When Mg₃ZnO₄ [#65] (-3% (001) biaxial strain) is calculated with GGA-PBEsol, the calculated minimum direct band gap is 3.591 eV.
We ran AM05 on CsLaMoO₅ [#129] (remark: doubtful) and found that its average electron effective mass is 8.96 m_0.
When VWS₃Se [#156] is calculated with rev-vdW-DF2, the volume per atom is 18 Å^3/atom.
We ran RPBE on hcp indium and found that its calculated electronic band gap is 0.0 eV. In the lab, In (I4/mmm) shows a band gap of 0 eV (a metal, no gap).
We ran GGA-PBEsol on barium zirconium selenide [#62] and found that its calculated minimum direct band gap is 0.362 eV.
We ran PBE+D3(BJ) on Fe₄AsPCl₂ [#99] (ISPIN = 1) (remark: doubtful) and found that its total energy with respect to the ferromagnetically initialised solution is 141.6 meV per Fe atom.
When AgCu4NiSn2 [R3m] (at 8 GPa) is calculated with WC, the calculated electronic band gap is 0.0 eV.
We ran SevenNet-l3i5 (machine-learned potential) on CoNi₂Si₆ [#139] and found that its volume per atom is 13 Å^3/atom.
When Nb₂WMoS₈ [#8] (-1.2% (100) biaxial strain) is calculated with PBE+D3(BJ), the longest Mo bond length in the first coordination shell is 2.409 Å and the ε_⊥ (normal to the (100) plane) is 0.393 %.
We ran GW (G₀W₀@LDA) on cubic perovskite calcium hafnate and found that its calculated electronic band gap is 5.5 eV.
When MgZnGe2O6 [R3] is calculated with GGA-PBE, the E_f is -1.7 eV per atom.
We ran HSEsol on yttrium borate [#62] (at 3 GPa) and found that its calculated minimum direct band gap is 6.566 eV.
We ran rSCAN on HfTi₂VO₈ [#35] (remark: doubtful: it includes the strain energy of another functional's geometry) and found that its E_f is -3.3 eV per atom.
We ran SevenNet-0 (machine-learned potential) on Cr2TiS4 [C2/m] (-2% uniaxial strain along [001]) and found that its volume per atom is 17 Å^3/atom.
We ran PET-OMAD-S+D3(BJ) (machine-learned potential) on InGaAl₂N₄ [#8] (+1.6% (001) biaxial strain) and found that its volume per atom is 12 Å^3/atom.
When Fe₅Co₄Pd [#123] (+1% (001) biaxial strain) is calculated with GGA-PBE (remark: doubtful: the k-mesh, or the interpolation on it, may be too coarse), the near-Fermi-level density of states (DOS, window half-width ≈ 0.2 eV) is 0.743 states/eV per atom and the spin polarization ratio near the Fermi energy is -59.84 %.
When perovskite KTO is calculated with DFT-LDA (remark: doubtful: it includes the strain energy of another functional's geometry), the E_f is -3.2 eV per atom. In the lab, it shows a formation enthalpy of -1408 kJ/mol (perovskite, powder, calorimetry).
When hafnium titanate [#164] is calculated with GGA-PBE, the D_calc is 2.933 g/cm3, the mean NN distance is 1.866 Å, the unit cell dimension a is 6.121 Å, the lattice parameter c is 10.13 Å and the avg. NN distance at the Ti site (4 neighbors) is 1.835 Å. In experiments on HfTiO4 (Pbcn), the density is 7.21 g/cm³.
When Ga₃NO₃ [#176] (+2.4% (101̄0) biaxial strain) is calculated with PET-MAD-S 1.6 (machine-learned potential), the volume per atom is 13 Å^3/atom.
We ran GGA-PBE on GeGaSbTe₄ [#119] and found that its D_calc is 5.986 g/cm3, its mean NN distance is 2.853 Å, its unit cell dimension a is 6.044 Å, its lattice parameter c is 11.76 Å and its avg. NN distance at the Ga site (6 neighbors) is 2.943 Å.
We ran PW91 on PtNiGeSi [#31] ((100) plane strained biaxially by +2.4%, remaining dimensions unchanged) and found that its calculated electronic band gap is 0.0 eV.
When Fe₃Co₂Ni [#123] is calculated with optB88-vdW, the near-Fermi-level density of states (DOS, window half-width ≈ 0.2 eV) is 1.083 states/eV per atom, the spin polarization ratio near the Fermi energy is -76.01 % and the maximum atom-resolved spin moment is 2.672 μB.
When zinc blende boron phosphide (-3% (111) biaxial strain) is calculated with GFN1-xTB (tight binding), the volume per atom is 11 Å^3/atom. In experiments on unstrained BP (F-43m), the volume is 11.77 Å³/atom (diffraction).
We ran MS2 on lanthanum yttrium oxide [#156] (remark: doubtful: it includes the strain energy of another functional's geometry) and found that its E_f is -3.5 eV per atom.